Calculated properties

| formula | symmetry | system | method | remark | net spin moment [μ_B/atom] | measured |
|---|---|---|---|---|---|---|
| orthorhombic Fe$_{2}$ScGeC | Cmcm | - | BLYP | - | 0.33 | - |
| rhombohedral CrLaAs$_{2}$ | R-3m | (11-20) surface plane, thickness t = 6.0 Å | GAM | - | 0.80 | - |
| monoclinic Ag$_{2}$RhF$_{8}$ | C2/m | - | r2SCAN-L | - | 0.19 | - |
| D03 Fe$_{3}$Ge | - | - | PBEsol+SOC | - | 1.41 | saturation moment per atom 1.323 μB (saturation magnetisation) |
| orthorhombic W$_{2}$Cr$_{3}$VMn$_{2}$O$_{16}$ | Imm2 | - | HSE06 hybrid DFT | not the ground state | 0.71 | - |
| orthorhombic UO$_{2}$Br | Cmcm | 2D form, 1 layer thick | LDA+U+SOC | doubtful: differences from other cells or methods may come from unequal k-meshes, smearings or other settings | 0.11 | - |
| rhombohedral Pd$_{8}$GdLa$_{3}$Cd$_{4}$ | R-3m | - | r2SCAN meta-GGA | - | 0.45 | - |
| rhombohedral NdOF | - | (0001) surface plane, thickness t = 6.5 Å | r2SCAN meta-GGA | - | 1.00 | - |
| rhombohedral Eu$_{2}$PBr | R-3m | (10-10) surface plane, thickness t = 6.1 Å | r2SCAN meta-GGA | - | 3.50 | - |
| monoclinic Mn$_{2}$TiS$_{6}$ | C2/m | 2D form, thickness of 2 layers | DFT-LDA | - | 0.62 | - |
| orthorhombic Ni$_{4}$PtCo$_{2}$ | Imm2 | (100) surface plane, thickness t = 5.1 Å | BEEF-vdW | - | 1.00 | - |
| monoclinic V$_{2}$Y$_{2}$O$_{7}$ | C2/m | (110) surface plane, thickness t = 16.0 Å | HISS | - | 0.18 | - |
| tetragonal NiPt$_{3}$Fe$_{4}$ | P4/mmm | (110) surface plane, thickness t = 3.8 Å | SOGGA | - | 1.78 | - |
| monoclinic NiCoRu | C2/m | (100) surface plane, thickness t = 20.9 Å | HSE06 hybrid DFT | - | 1.54 | - |
| antiperovskite Mn$_{4}$N | Pm-3m | - | DFT (PBEsol) | doubtful | 0.31 | saturation moment per atom 0.24 μB (net moment per unit cell of Mn4N) |
| CsVSSe2 | P-1 | (010) surface, 13.1 Å film | DFT (PBEsol) | - | 0.00 | - |
| monoclinic NiPdCo | C2/m | (100) surface plane, thickness t = 10.6 Å | r2SCAN meta-GGA | - | 1.03 | - |
| Mg3MnO4 | I4/mmm | - | r2SCAN meta-GGA | not the ground state | 0.62 | - |
| FeCoPt4Ni4 | P4mm | (110) surface, 3.8 Å film | r2SCAN meta-GGA | - | 1.10 | - |
| rhombohedral Co$_{3}$Rh$_{2}$Ru$_{2}$ | R3m | - | DFT (PBEsol) | - | 0.79 | - |
| Cu2Al5 | - | (101) film, about 8 Å thick, with Co for the outermost Cu | r2SCAN meta-GGA | - | 0.14 | - |
| cubic ReSrF$_{6}$ | Fm-3m | (001) surface plane, thickness t = 13.0 Å | r2SCAN+rVV10 | - | 0.38 | - |
| FeCo5Ni2 | I4/mmm | (100) surface, 6.9 Å film | WC | - | 1.60 | - |
| monoclinic Ni$_{8}$Co$_{3}$ | C2/m | (100) surface plane, thickness t = 7.5 Å | LDA (VWN) | - | 0.95 | - |